compound; space group; functional; lanthanide valence in the Hubbard-I approximation; valence-band-to-4f charge-transfer energy [eV]
LiYbSi2O6; C2/c; the Hubbard-I limit (on PBEsol, with multiplets scaled to measurement); 3; 4.4
KEuAlNbO6; P1; the Hubbard-I limit (on PBEsol, with multiplets scaled to measurement); 3; 2.2
LiEu2SbO6; R3; the Hubbard-I limit (on PBEsol, with multiplets scaled to measurement); 3; 3.1
europium magnesium hafnium oxide (Eu2MgHfO6); R3; the Hubbard-I limit (on PBEsol, with multiplets scaled to measurement); 3; 3.1